## NbP in I4_1md, tetragonal, ε_biax = +3% in the (001) plane
DFT (PBE) results
εzz (z normal to the (001) plane): -2.624 %

## monoclinic AgO
PBE+D3(BJ) results
remark: doubtful: so small a gap may close between the k-points
theoretical band gap: 0.02 eV
lab value: band gap 1.1 eV (upper end of a quoted experimental range)